DFT results

1. Na2H6PtO6 in P-3: vdW-DF-cx volume per atom 8.8 Å³ per atom [experiment: volume 9.33 Å³/atom (diffraction)]
2. SrTaNO2 in I4cm: DFT (r2SCAN) volume per atom 13.2 Å³ per atom